Relaxed structures from a DFT study of Ba on Hf's site in HfS2 (P-3m1)

They can include metastable forms and reference structures, such as a clean host or a free molecule. Learned potentials proposed many of the starting structures, and made any amorphous part.

A periodic cell (BaHf17S36, charge -2), relaxed in r2SCAN+rVV10 with forces of up to 0.14 eV/Å left:
54
Lattice="10.8913 0 0 5.4457 9.4321 0 0 0 11.7602" pbc="T T T"
Hf 5.449 3.138 0.03
Ba 5.445 9.431 0.141
S 9.1 5.25 1.404
S 12.69 5.252 1.402
S 10.897 8.359 1.395
S 3.635 2.097 1.465
S 7.264 2.1 1.465
S 10.9 2.491 1.548
S 5.453 5.241 1.455
S 7.608 8.194 1.55
S 14.189 8.194 1.559
S 1.813 1.047 4.447
S 5.448 1.042 4.441
S 9.079 1.049 4.447
S 3.625 4.197 4.441
S 7.269 4.195 4.44
S 5.448 7.34 4.45
S 10.892 4.203 4.466
S 9.085 7.332 4.467
S 12.699 7.331 4.469
Hf 0 0.001 5.884
Hf 3.632 0.003 5.88
Hf 7.262 0.002 5.879
Hf 1.817 3.144 5.879
Hf 5.447 3.144 5.864
Hf 9.075 3.145 5.881
Hf 3.632 6.286 5.883
Hf 7.262 6.284 5.88
Hf 10.892 6.287 5.901
S 3.639 2.102 7.298
S 7.254 2.101 7.3
S 10.892 2.096 7.312
S 5.447 5.229 7.3
S 9.067 5.234 7.32
S 12.716 5.232 7.319
S 7.262 8.383 7.31
S 10.892 8.394 7.317
S 14.523 8.384 7.312
S 2.075 1.197 10.229
S 8.819 1.199 10.23
S 5.449 7.031 10.236
S 5.451 1.07 10.337
S 3.657 4.183 10.339
S 7.242 4.179 10.336
S 10.893 4.191 10.273
S 9.09 7.337 10.271
S 12.7 7.338 10.273
Hf 3.641 0.004 11.75
Hf 1.826 3.152 11.748
Hf 7.286 6.281 11.741
Hf 10.899 6.284 11.716
Hf 14.516 6.286 11.749
Hf 12.708 9.43 11.745
Hf 9.075 3.157 11.75

A periodic cell (BaHf17S36), relaxed in r2SCAN+rVV10 with forces of up to 0.14 eV/Å left:
54
Lattice="10.8913 0 0 5.4457 9.4321 0 0 0 11.7602" pbc="T T T"
Hf 10.868 6.168 0.049
Hf 9.034 3.034 0.087
Hf 3.659 6.328 0.052
Hf 7.224 6.291 0.071
Hf 1.879 3.168 0.183
Hf 5.455 3.215 0.192
Hf 12.788 9.282 0.249
Hf 9.057 9.246 0.441
S 10.936 1.812 1.069
S 7.123 8.359 1.417
S 14.604 8.382 1.411
S 9.066 5.119 1.484
S 12.703 5.188 1.534
S 7.212 2.035 1.571
S 3.653 2.072 1.623
S 5.421 5.265 1.575
S 10.945 8.225 1.614
S 1.828 1.093 4.414
S 5.458 1.076 4.441
S 9.073 1.098 4.426
S 7.281 4.249 4.435
S 3.635 4.255 4.432
S 5.453 7.351 4.445
S 10.888 4.238 4.454
S 9.079 7.366 4.475
S 12.724 7.374 4.484
Hf 10.901 0.035 5.772
Hf 5.459 3.192 5.841
Hf 12.73 3.203 5.835
Hf 3.649 0.047 5.858
Hf 7.265 0.047 5.884
Hf 9.062 3.194 5.872
Hf 7.262 6.309 5.902
Hf 10.899 6.327 5.916
Hf 14.533 6.314 5.907
S 10.906 2.122 7.292
S 3.644 2.159 7.252
S 7.251 2.155 7.282
S 5.455 5.255 7.31
S 9.079 5.268 7.338
S 12.718 5.259 7.329
S 7.249 8.443 7.308
S 10.891 8.439 7.326
S 14.558 8.445 7.317
Ba 11.011 0.284 10.014
S 2.937 1.153 10.208
S 8.252 1.19 10.209
S 5.436 6.848 10.215
S 5.057 1.164 10.297
S 10.919 4.089 10.378
S 12.655 7.302 10.423
S 3.635 4.176 10.466
S 7.221 4.154 10.454
S 9.095 7.311 10.477

A periodic cell (BaHf17S36, charge +2), relaxed in r2SCAN+rVV10 with forces of up to 0.11 eV/Å left:
54
Lattice="10.8913 0 0 5.4457 9.4321 0 0 0 11.7602" pbc="T T T"
Hf 10.941 6.25 0.034
Hf 1.905 3.164 0.133
Hf 3.637 6.223 0.139
Hf 12.863 9.341 0.131
Hf 9.251 3.03 0.156
Hf 5.449 3.16 0.194
Hf 7.38 6.324 0.51
Hf 9.113 9.3 0.487
S 10.991 1.776 1.082
S 14.814 8.464 1.103
S 7.247 2.107 1.514
S 12.746 5.203 1.544
S 3.656 2.144 1.633
S 9.219 5.097 1.578
S 5.411 5.199 1.647
S 11.084 8.326 1.575
S 7.204 8.431 1.594
S 1.803 1.111 4.412
S 5.416 1.079 4.418
S 9.021 1.103 4.402
S 3.579 4.248 4.421
S 7.243 4.241 4.422
S 5.403 7.355 4.415
S 10.859 4.236 4.463
S 9.056 7.376 4.471
S 12.676 7.385 4.463
Hf 10.86 0.047 5.712
Hf 5.406 3.19 5.82
Hf 3.625 0.058 5.858
Hf 7.21 0.054 5.866
Hf 9.025 3.196 5.865
Hf 12.689 3.208 5.859
Hf 7.228 6.31 5.863
Hf 10.865 6.328 5.921
Hf 14.476 6.313 5.867
S 10.86 2.105 7.296
S 3.605 2.161 7.262
S 7.199 2.159 7.26
S 5.401 5.266 7.262
S 9.03 5.276 7.326
S 12.688 5.272 7.332
S 7.204 8.442 7.283
S 10.858 8.444 7.328
S 14.52 8.447 7.298
Ba 10.891 0.059 9.787
S 8.212 1.546 10.2
S 2.829 1.172 10.267
S 4.929 1.202 10.261
S 6.84 4.636 10.256
S 5.783 6.439 10.31
S 3.596 4.208 10.432
S 10.905 4.15 10.385
S 12.744 7.328 10.38
S 9.065 7.326 10.62

A periodic cell (BaHf17S36, charge -1, atomic moments summing to 0.7 μB), relaxed in r2SCAN+rVV10 with forces of up to 0.10 eV/Å left:
54
Lattice="10.8913 0 0 5.4457 9.4321 0 0 0 11.7602" pbc="T T T"
S 9.089 5.256 1.302
S 12.676 5.274 1.309
S 10.902 8.34 1.327
S 3.661 2.11 1.377
S 7.26 2.086 1.375
S 5.441 5.284 1.373
Ba 5.4 9.341 1.468
S 10.926 2.718 1.584
S 7.92 8.115 1.569
S 13.819 8.058 1.554
S 1.807 1.035 4.421
S 5.454 1.044 4.42
S 9.095 1.038 4.423
S 3.635 4.19 4.423
S 7.27 4.189 4.417
S 5.453 7.345 4.428
S 10.897 4.207 4.459
S 9.098 7.32 4.465
S 12.695 7.322 4.475
Hf 0.005 0 5.921
Hf 1.819 3.148 5.861
Hf 5.455 3.141 5.851
Hf 9.082 3.154 5.862
Hf 3.628 6.275 5.875
Hf 7.281 6.273 5.866
Hf 10.895 6.28 5.903
Hf 9.089 9.428 5.861
Hf 12.701 9.428 5.869
S 3.633 2.092 7.284
S 7.272 2.094 7.289
S 10.894 2.1 7.303
S 5.454 5.237 7.292
S 9.066 5.223 7.312
S 12.725 5.22 7.308
S 7.272 8.375 7.3
S 10.894 8.396 7.303
S 14.523 8.379 7.303
S 5.441 1.112 10.226
S 10.901 4.164 10.192
S 12.688 7.341 10.158
S 9.078 7.36 10.172
S 3.648 4.185 10.258
S 7.268 4.202 10.272
S 1.71 0.986 10.473
S 9.201 0.968 10.503
S 5.437 7.494 10.525
Hf 3.616 0.04 11.623
Hf 7.253 0.033 11.582
Hf 7.277 6.328 11.647
Hf 10.872 6.262 11.601
Hf 14.506 6.293 11.609
Hf 1.806 3.104 11.683
Hf 9.115 3.117 11.689
Hf 5.467 3.178 11.737

A periodic cell (BaHf17S36, charge +1, atomic moments summing to 0.7 μB), relaxed in r2SCAN+rVV10:
54
Lattice="10.8913 0 0 5.4457 9.4321 0 0 0 11.7602" pbc="T T T"
S 7.259 2.131 1.256
S 5.458 5.279 1.344
S 12.713 5.273 1.305
S 3.576 2.129 1.397
S 10.919 8.305 1.351
S 10.554 3.078 1.498
S 9.471 4.86 1.478
S 13.873 8.165 1.53
S 7.932 7.839 1.558
Ba 10.947 0.107 1.827
S 5.477 1.024 4.418
S 9.133 1.033 4.449
S 3.657 4.178 4.432
S 7.308 4.184 4.425
S 5.481 7.361 4.43
S 1.827 1.029 4.458
S 10.934 4.19 4.506
S 9.136 7.311 4.475
S 12.719 7.317 4.464
Hf 5.487 3.129 5.844
Hf 1.86 3.149 5.909
Hf 9.1 3.146 5.898
Hf 3.653 6.272 5.862
Hf 7.306 6.274 5.866
Hf 10.927 6.28 5.919
Hf 9.128 9.408 5.879
Hf 12.721 9.417 5.873
Hf 5.471 9.414 5.995
S 3.673 2.073 7.298
S 7.289 2.075 7.3
S 10.924 2.092 7.338
S 5.476 5.233 7.276
S 9.088 5.226 7.319
S 12.763 5.233 7.322
S 7.309 8.366 7.329
S 10.931 8.39 7.323
S 14.532 8.361 7.321
S 10.898 4.207 10.111
S 12.713 7.342 10.147
S 5.334 1.069 10.245
S 3.602 4.212 10.229
S 7.126 4.243 10.166
S 9.066 7.314 10.211
S 9.151 0.917 10.357
S 5.383 7.543 10.457
S 1.574 0.962 10.689
Hf 8.97 3.081 11.301
Hf 10.932 6.313 11.528
Hf 7.09 6.372 11.517
Hf 7.227 0.057 11.561
Hf 12.721 3.215 11.608
Hf 3.571 0.016 11.699
Hf 5.395 3.152 11.727
Hf 14.488 6.335 11.657

A periodic cell (BaHf17S36, charge +2), relaxed in r2SCAN+rVV10 with forces of up to 0.13 eV/Å left:
54
Lattice="10.8913 0 0 5.4457 9.4321 0 0 0 11.7602" pbc="T T T"
S 7.268 2.113 1.136
S 12.737 5.232 1.305
S 3.584 2.117 1.369
S 5.426 5.281 1.37
S 10.551 3.022 1.451
S 9.501 4.829 1.473
S 11.399 8.221 1.471
S 13.495 8.253 1.494
S 8.072 7.928 1.575
Ba 16.297 9.41 1.932
S 1.803 1.013 4.439
S 5.474 1.015 4.417
S 3.642 4.18 4.416
S 7.297 4.175 4.415
S 5.463 7.35 4.445
S 9.116 1.019 4.457
S 10.92 4.19 4.49
S 9.13 7.296 4.486
S 12.718 7.3 4.49
Hf 5.467 3.128 5.829
Hf 1.848 3.141 5.878
Hf 9.093 3.144 5.888
Hf 3.638 6.248 5.887
Hf 7.3 6.256 5.872
Hf 10.921 6.264 5.933
Hf 9.114 9.407 5.871
Hf 12.704 9.403 5.893
Hf 5.464 9.413 6.019
S 3.652 2.074 7.282
S 7.272 2.08 7.29
S 10.92 2.099 7.329
S 5.468 5.222 7.284
S 9.08 5.216 7.326
S 12.75 5.204 7.327
S 14.528 8.346 7.331
S 7.301 8.353 7.333
S 10.906 8.382 7.327
S 10.927 4.22 10.082
S 12.706 7.303 10.098
S 9.158 0.993 10.201
S 5.252 1.102 10.182
S 3.59 4.232 10.2
S 7.119 4.345 10.18
S 9.09 7.328 10.254
S 1.527 0.974 10.641
S 5.359 7.647 10.661
Hf 8.961 3.119 11.247
Hf 7.225 0.133 11.276
Hf 10.922 6.264 11.505
Hf 3.464 0.088 11.638
Hf 12.705 3.21 11.608
Hf 14.446 6.269 11.614
Hf 7.093 6.413 11.627
Hf 5.402 3.183 11.705

A periodic cell (BaHf17S36, charge +2), relaxed in r2SCAN+rVV10 with forces of up to 0.13 eV/Å left:
54
Lattice="10.8913 0 0 5.4457 9.4321 0 0 0 11.7602" pbc="T T T"
S 5.44 5.303 1.162
S 3.521 2.154 1.343
S 10.869 8.383 1.305
S 7.263 2.118 1.355
S 12.888 5.822 1.447
S 7.752 7.847 1.448
S 9.624 4.902 1.523
S 13.901 7.638 1.467
S 10.914 3.233 1.562
Ba 10.794 0.101 1.942
S 1.772 1.109 4.442
S 5.452 1.106 4.408
S 7.28 4.248 4.419
S 3.606 4.257 4.43
S 5.433 7.432 4.44
S 9.099 7.378 4.45
S 9.091 1.111 4.468
S 10.897 4.268 4.535
S 12.682 7.402 4.491
Hf 3.647 0.055 5.837
Hf 5.444 3.211 5.835
Hf 7.226 0.063 5.895
Hf 9.065 3.228 5.921
Hf 12.715 3.217 5.919
Hf 7.272 6.342 5.851
Hf 14.505 6.339 5.883
Hf 10.885 6.358 5.935
Hf 10.886 0.06 6.019
S 3.642 2.135 7.285
S 7.244 2.158 7.308
S 5.449 5.302 7.278
S 9.045 5.31 7.33
S 12.725 5.302 7.334
S 7.292 8.435 7.306
S 14.493 8.443 7.331
S 10.872 8.472 7.322
S 10.886 2.164 7.36
S 3.644 4.086 10.108
S 9.085 7.353 10.137
S 12.672 7.396 10.081
S 5.447 7.489 10.145
S 7.265 4.148 10.198
S 10.907 4.246 10.161
S 5.413 1.042 10.252
S 1.666 0.971 10.449
S 9.324 0.82 10.779
Hf 3.713 6.279 11.242
Hf 1.861 3.066 11.44
Hf 7.103 6.392 11.377
Hf 9.04 3.073 11.492
Hf 10.895 6.384 11.498
Hf 7.159 0.024 11.637
Hf 5.455 3.139 11.725
Hf 9.004 9.417 11.703

A periodic cell (BaHf17S36, charge +1, atomic moments summing to 0.7 μB), relaxed in r2SCAN+rVV10 with forces of up to 0.12 eV/Å left:
54
Lattice="10.8913 0 0 5.4457 9.4321 0 0 0 11.7602" pbc="T T T"
Hf 10.899 6.205 0.033
Hf 9.083 3.068 0.055
Hf 1.88 3.174 0.124
Hf 3.661 6.292 0.094
Hf 7.293 6.272 0.216
Hf 12.793 9.302 0.218
Hf 5.435 3.185 0.257
Hf 9.063 9.263 0.451
S 10.935 1.761 0.956
S 14.667 8.418 1.32
S 9.132 5.105 1.514
S 12.714 5.183 1.524
S 7.137 8.35 1.458
S 3.612 2.081 1.637
S 7.246 2.05 1.553
S 5.422 5.242 1.624
S 10.981 8.258 1.602
S 1.828 1.098 4.412
S 5.457 1.076 4.43
S 9.065 1.096 4.409
S 7.271 4.248 4.429
S 3.63 4.256 4.429
S 5.444 7.347 4.434
S 10.889 4.239 4.451
S 9.082 7.368 4.468
S 12.722 7.377 4.47
Hf 10.894 0.035 5.745
Hf 5.45 3.189 5.837
Hf 12.729 3.21 5.839
Hf 3.654 0.05 5.856
Hf 7.257 0.045 5.873
Hf 9.058 3.195 5.858
Hf 7.262 6.311 5.888
Hf 10.901 6.33 5.913
Hf 14.521 6.317 5.898
S 10.9 2.118 7.279
S 3.638 2.156 7.254
S 7.245 2.151 7.269
S 5.447 5.258 7.297
S 9.076 5.271 7.327
S 12.717 5.265 7.332
S 7.245 8.444 7.295
S 10.893 8.441 7.325
S 14.555 8.447 7.314
Ba 10.976 0.202 9.886
S 2.904 1.163 10.224
S 8.229 1.295 10.184
S 5.012 1.178 10.302
S 5.542 6.713 10.262
S 10.925 4.139 10.355
S 7.168 4.157 10.419
S 12.706 7.316 10.409
S 3.662 4.173 10.462
S 9.079 7.307 10.513

A periodic cell (BaHf17S36, charge +1, atomic moments summing to 0.7 μB), relaxed in r2SCAN+rVV10 with forces of up to 0.12 eV/Å left:
54
Lattice="10.8913 0 0 5.4457 9.4321 0 0 0 11.7602" pbc="T T T"
Hf 10.822 6.283 0.023
Hf 3.594 0.01 0.08
Hf 9.039 3.101 0.08
Hf 7.262 6.23 0.147
Hf 5.49 3.135 0.223
Hf 12.551 3.101 0.219
Hf 12.671 9.378 0.207
Hf 14.394 6.36 0.455
S 7.017 8.502 1.035
S 10.843 1.904 1.265
S 3.612 2.144 1.549
S 9.037 5.23 1.522
S 10.77 8.369 1.523
S 14.56 8.499 1.452
S 7.264 2.108 1.609
S 5.449 5.236 1.638
S 12.558 5.203 1.595
S 5.506 1.036 4.435
S 1.875 1.067 4.425
S 9.116 1.074 4.434
S 3.663 4.213 4.431
S 7.343 4.206 4.432
S 5.498 7.339 4.409
S 10.937 4.195 4.47
S 9.138 7.345 4.45
S 12.751 7.349 4.465
Hf 0.05 0.008 5.761
Hf 5.502 3.157 5.829
Hf 7.32 6.291 5.845
Hf 3.698 0.014 5.863
Hf 7.309 0.013 5.886
Hf 1.878 3.167 5.876
Hf 9.12 3.16 5.896
Hf 3.684 6.289 5.857
Hf 10.94 6.29 5.911
S 5.514 5.242 7.25
S 3.705 2.113 7.261
S 7.293 2.119 7.287
S 10.95 2.069 7.318
S 9.107 5.254 7.325
S 12.778 5.253 7.324
S 7.293 8.4 7.302
S 10.942 8.404 7.324
S 14.599 8.395 7.308
Ba 5.554 9.325 9.922
S 8.431 1.245 10.236
S 2.502 1.627 10.184
S 5.054 6.363 10.244
S 3.991 4.554 10.277
S 5.475 1.147 10.387
S 7.266 4.188 10.449
S 10.892 4.174 10.398
S 9.009 7.341 10.362
S 12.687 7.319 10.509

A periodic cell (BaHf17S36), relaxed in r2SCAN+rVV10 with forces of up to 0.12 eV/Å left:
54
Lattice="10.8913 0 0 5.4457 9.4321 0 0 0 11.7602" pbc="T T T"
Hf 10.895 6.21 0.047
Hf 3.651 6.324 0.044
Hf 7.209 6.348 0.036
Hf 1.86 3.09 0.088
Hf 5.446 3.24 0.2
Hf 9.028 3.2 0.212
Hf 8.989 9.313 0.246
Hf 12.709 9.289 0.429
S 10.873 1.882 1.129
S 7.144 8.428 1.368
S 14.67 8.403 1.375
S 9.068 5.23 1.54
S 12.723 5.169 1.479
S 3.686 2.056 1.566
S 7.245 2.096 1.633
S 5.464 5.298 1.568
S 10.835 8.247 1.614
S 1.806 1.087 4.443
S 5.426 1.063 4.445
S 9.058 1.084 4.433
S 3.601 4.245 4.44
S 7.254 4.252 4.437
S 10.886 4.231 4.464
S 5.431 7.349 4.455
S 9.051 7.366 4.49
S 12.697 7.361 4.481
Hf 10.878 0.026 5.802
Hf 5.429 3.185 5.835
Hf 3.622 0.04 5.892
Hf 7.237 0.038 5.873
Hf 9.047 3.197 5.852
Hf 12.713 3.189 5.878
Hf 7.238 6.308 5.916
Hf 10.872 6.323 5.925
Hf 14.509 6.309 5.908
S 3.638 2.149 7.283
S 10.866 2.117 7.309
S 7.236 2.152 7.258
S 5.425 5.243 7.311
S 9.057 5.258 7.34
S 12.697 5.264 7.344
S 7.221 8.432 7.33
S 10.882 8.43 7.339
S 14.519 8.435 7.326
Ba 10.786 0.294 10.103
S 2.631 1.222 10.207
S 7.964 1.188 10.207
S 5.439 6.855 10.185
S 5.842 1.181 10.299
S 10.862 4.105 10.384
S 3.691 4.167 10.447
S 9.122 7.332 10.416
S 7.275 4.199 10.477
S 12.671 7.331 10.464

A periodic cell (BaHf17S36, charge -2), relaxed in r2SCAN+rVV10 with forces of up to 0.11 eV/Å left:
54
Lattice="10.8913 0 0 5.4457 9.4321 0 0 0 11.7602" pbc="T T T"
S 9.079 5.248 1.301
S 12.688 5.255 1.311
S 10.889 8.363 1.315
S 3.632 2.104 1.388
S 7.264 2.1 1.388
S 5.445 5.245 1.388
Ba 16.324 9.419 1.351
S 10.899 2.756 1.572
S 7.834 8.067 1.577
S 13.94 8.055 1.581
S 1.807 1.038 4.417
S 5.455 1.043 4.421
S 9.099 1.041 4.42
S 3.634 4.191 4.426
S 7.271 4.189 4.424
S 5.456 7.35 4.423
S 10.901 4.2 4.455
S 9.095 7.329 4.452
S 12.703 7.328 4.454
Hf 1.821 3.144 5.865
Hf 5.454 3.14 5.854
Hf 9.087 3.149 5.864
Hf 3.63 6.285 5.863
Hf 7.278 6.283 5.86
Hf 10.898 6.285 5.877
Hf 5.453 9.431 5.907
Hf 9.085 9.429 5.857
Hf 12.708 9.425 5.86
S 3.635 2.09 7.288
S 7.271 2.09 7.287
S 10.897 2.095 7.302
S 5.453 5.239 7.285
S 9.07 5.229 7.298
S 12.727 5.225 7.295
S 7.272 8.38 7.298
S 10.896 8.397 7.292
S 14.527 8.382 7.298
S 10.888 4.192 10.19
S 9.072 7.339 10.191
S 12.702 7.337 10.189
S 5.447 1.069 10.267
S 3.648 4.191 10.268
S 7.24 4.188 10.266
S 1.737 1.007 10.453
S 9.16 0.996 10.472
S 5.44 7.443 10.468
Hf 9.106 3.13 11.666
Hf 12.685 3.126 11.667
Hf 5.452 3.153 11.727
Hf 7.26 6.329 11.668
Hf 10.889 6.29 11.67
Hf 14.519 6.319 11.666
Hf 9.047 9.429 11.671
Hf 12.724 9.424 11.669

A periodic cell (BaHf17S36), relaxed in r2SCAN+rVV10:
54
Lattice="10.8913 0 0 5.4457 9.4321 0 0 0 11.7602" pbc="T T T"
S 3.678 2.116 1.344
S 7.235 2.111 1.293
S 12.704 5.249 1.293
S 9.115 5.267 1.309
S 5.409 5.33 1.379
S 8.062 8.22 1.546
S 11.278 8.246 1.468
S 10.9 2.589 1.568
S 13.392 8.263 1.565
Ba 5.306 9.15 1.684
S 1.801 1.004 4.429
S 5.465 1.012 4.426
S 9.1 1.007 4.444
S 3.639 4.187 4.431
S 7.276 4.178 4.418
S 10.9 4.197 4.454
S 5.449 7.326 4.455
S 9.106 7.296 4.476
S 12.713 7.293 4.515
Hf 1.823 3.127 5.848
Hf 5.459 3.119 5.842
Hf 9.091 3.136 5.856
Hf 3.632 6.247 5.922
Hf 7.29 6.255 5.879
Hf 10.897 6.26 5.926
Hf 9.092 9.407 5.867
Hf 12.704 9.407 5.901
Hf 5.457 9.414 5.964
S 3.633 2.076 7.274
S 7.278 2.084 7.289
S 10.9 2.092 7.309
S 5.47 5.208 7.304
S 9.07 5.2 7.321
S 12.725 5.189 7.324
S 7.282 8.354 7.32
S 10.893 8.379 7.319
S 14.53 8.361 7.337
S 12.68 7.345 10.138
S 5.389 1.193 10.15
S 10.912 4.147 10.188
S 3.627 4.217 10.225
S 9.122 7.383 10.193
S 7.275 4.277 10.275
S 1.716 1.027 10.378
S 9.231 1.034 10.392
S 5.405 7.575 10.652
Hf 7.268 0.162 11.334
Hf 3.548 0.131 11.521
Hf 10.878 6.201 11.565
Hf 14.46 6.236 11.565
Hf 9.11 3.131 11.7
Hf 12.67 3.094 11.722
Hf 5.468 3.238 11.716
Hf 7.294 6.367 11.667

A periodic cell (BaHf35S72, charge -2), relaxed in r2SCAN+rVV10:
108
Lattice="10.8913 -6.2881 -5.8801 0 12.5762 -5.8801 10.8913 6.2881 5.8801" pbc="T T T"
Ba 10.894 6.292 -10.113
S 10.893 -2.053 -7.377
S 9.072 1.087 -7.377
S 12.713 1.088 -7.376
S 5.478 7.312 -7.376
S 16.306 7.313 -7.376
S 3.665 10.458 -7.374
S 7.299 10.463 -7.373
S 14.486 10.463 -7.374
S 18.121 10.458 -7.373
S 7.241 4.179 -7.316
S 10.892 4.22 -7.343
S 14.545 4.178 -7.315
S 9.101 7.323 -7.341
S 12.684 7.323 -7.341
S 10.892 10.504 -7.313
Hf 10.892 0.014 -5.928
Hf 9.052 3.133 -5.908
Hf 12.733 3.133 -5.907
Hf 7.241 6.27 -5.907
Hf 14.544 6.269 -5.907
Hf 5.459 9.423 -5.928
Hf 16.325 9.425 -5.927
Hf 9.082 9.457 -5.904
Hf 12.702 9.458 -5.904
Hf 10.893 6.286 -5.838
S 9.035 -0.906 -4.498
S 12.75 -0.908 -4.5
S 7.255 2.102 -4.481
S 10.892 2.131 -4.493
S 14.53 2.102 -4.481
S 5.449 5.229 -4.48
S 9.069 5.234 -4.465
S 12.716 5.235 -4.464
S 16.336 5.228 -4.481
S 3.732 8.276 -4.495
S 18.053 8.276 -4.496
S 7.291 8.365 -4.493
S 10.893 8.39 -4.461
S 14.493 8.365 -4.493
S 5.588 11.493 -4.498
S 9.088 11.531 -4.48
S 12.697 11.531 -4.479
S 16.196 11.493 -4.496
S 10.892 -3.462 -4.273
S 2.443 11.168 -4.27
S 19.34 11.167 -4.273
S 5.467 1.057 -1.469
S 9.109 1.073 -1.466
S 12.677 1.074 -1.465
S 16.316 1.057 -1.47
S 3.65 4.206 -1.47
S 14.515 4.196 -1.45
S 18.135 4.206 -1.47
S 5.487 7.35 -1.465
S 16.298 7.35 -1.464
S 7.271 10.439 -1.464
S 14.515 10.44 -1.464
S 9.076 13.602 -1.469
S 12.709 13.604 -1.468
S 7.271 4.197 -1.45
S 10.893 4.209 -1.438
S 9.093 7.327 -1.437
S 12.692 7.327 -1.436
S 10.892 10.473 -1.448
S 1.748 1.007 -1.201
S 20.04 1.007 -1.197
S 10.894 16.852 -1.187
Hf 7.258 -0.001 -0.071
Hf 14.527 -0.002 -0.071
Hf 3.628 6.284 -0.072
Hf 18.157 6.284 -0.072
Hf 7.263 12.582 -0.072
Hf 14.522 12.583 -0.071
Hf 3.615 -0.013 -0.033
Hf 10.893 0.021 -0.011
Hf 18.167 -0.012 -0.033
Hf 1.797 3.133 -0.035
Hf 5.435 3.138 -0.017
Hf 9.076 3.146 -0.015
Hf 12.71 3.147 -0.015
Hf 16.35 3.137 -0.018
Hf 19.988 3.136 -0.034
Hf 7.264 6.284 -0.015
Hf 10.892 6.287 0.023
Hf 14.521 6.283 -0.014
Hf 5.466 9.421 -0.011
Hf 9.082 9.433 -0.014
Hf 12.702 9.434 -0.014
Hf 16.321 9.422 -0.01
Hf 10.892 12.592 -0.015
Hf 9.075 15.739 -0.028
Hf 12.711 15.74 -0.026
S 3.654 2.108 1.424
S 7.267 2.086 1.395
S 10.893 2.109 1.429
S 14.518 2.085 1.395
S 18.132 2.109 1.423
S 5.442 5.249 1.396
S 9.073 5.236 1.434
S 12.711 5.236 1.435
S 16.344 5.248 1.396
S 7.275 8.376 1.431
S 10.893 8.386 1.435
S 14.511 8.376 1.429
S 9.065 11.528 1.396
S 12.72 11.529 1.396
S 10.894 14.645 1.43

A periodic cell (BaHf35S72), relaxed in r2SCAN+rVV10:
108
Lattice="10.8913 -6.2881 -5.8801 0 12.5762 -5.8801 10.8913 6.2881 5.8801" pbc="T T T"
S 10.97 -2.133 -7.298
S 9.054 1.006 -7.287
S 12.704 1.036 -7.261
S 7.263 4.155 -7.309
S 10.866 4.153 -7.294
S 14.49 4.173 -7.274
S 5.42 7.296 -7.256
S 9.04 7.274 -7.318
S 12.685 7.291 -7.29
S 10.861 10.421 -7.319
S 18.11 10.415 -7.3
S 14.496 10.452 -7.263
S 16.316 7.293 -7.249
S 7.212 10.482 -7.222
S 3.648 10.486 -7.144
Hf 10.849 -0.026 -5.88
Hf 10.875 6.232 -5.874
Hf 9.072 9.314 -5.905
Hf 12.69 9.387 -5.867
Hf 10.922 12.526 -5.917
Hf 18.189 12.533 -5.871
Hf 7.248 -0.071 -5.827
Hf 14.503 0.06 -5.784
Hf 9.05 3.1 -5.848
Hf 12.674 3.129 -5.839
Hf 16.306 3.159 -5.829
Hf 3.596 6.23 -5.795
Hf 7.227 6.22 -5.84
Hf 14.503 6.267 -5.828
Hf 18.143 6.278 -5.798
Hf 5.414 9.327 -5.798
Hf 16.328 9.408 -5.835
Hf 19.965 9.434 -5.83
Hf 14.534 12.54 -5.807
Hf 12.742 -3.067 -5.721
Hf 7.386 12.412 -5.659
Hf 3.619 12.405 -5.431
S 10.956 -4.379 -4.765
S 20.002 11.526 -4.627
S 1.648 11.486 -4.532
S 9.071 -1.1 -4.441
S 12.68 -1.028 -4.359
S 10.866 2.048 -4.419
S 7.234 2.069 -4.424
S 14.486 2.136 -4.368
S 5.454 5.156 -4.41
S 9.062 5.195 -4.422
S 12.659 5.223 -4.409
S 16.287 5.209 -4.382
S 3.621 8.292 -4.369
S 7.278 8.313 -4.41
S 10.857 8.342 -4.436
S 18.117 8.343 -4.396
S 14.48 8.359 -4.409
S 9.121 11.431 -4.364
S 12.629 11.483 -4.427
S 16.308 11.499 -4.404
S 5.534 11.419 -4.263
S 19.447 1.282 -1.633
S 10.879 16.105 -1.58
S 2.961 1.253 -1.529
S 12.68 7.29 -1.463
S 8.949 0.969 -1.376
S 12.673 1.01 -1.429
S 16.209 1.03 -1.394
S 5.029 1.218 -1.429
S 10.838 4.125 -1.427
S 14.476 4.144 -1.413
S 18.073 4.222 -1.408
S 5.424 7.33 -1.369
S 9.03 7.311 -1.421
S 16.336 7.296 -1.435
S 7.231 10.444 -1.377
S 10.85 10.418 -1.407
S 14.517 10.448 -1.424
S 9.02 13.474 -1.379
S 12.728 13.479 -1.371
S 7.196 4.159 -1.33
S 3.689 4.294 -1.298
Hf 10.868 6.248 -0.08
Hf 9.037 3.089 0.032
Hf 12.683 3.083 0.018
Hf 16.33 3.099 0.028
Hf 19.982 3.052 -0.016
Hf 7.245 6.309 0.044
Hf 14.532 6.254 -0.042
Hf 9.036 9.423 0.043
Hf 12.703 9.404 -0.036
Hf 16.335 9.387 -0.017
Hf 10.862 12.531 0.043
Hf 12.651 15.655 0.06
Hf 5.409 3.262 0.232
S 10.856 2.024 1.415
S 12.672 5.216 1.424
S 10.892 8.309 1.441
S 14.505 8.348 1.374
S 7.218 2.026 1.477
S 14.472 2.082 1.479
S 18.14 2.075 1.457
S 9.086 5.209 1.458
S 16.281 5.22 1.462
S 7.231 8.371 1.464
S 12.685 11.426 1.477
S 9.061 11.458 1.505
S 10.865 14.587 1.509
S 3.638 2.112 1.624
S 5.447 5.324 1.576
Ba 11.154 6.36 4.168
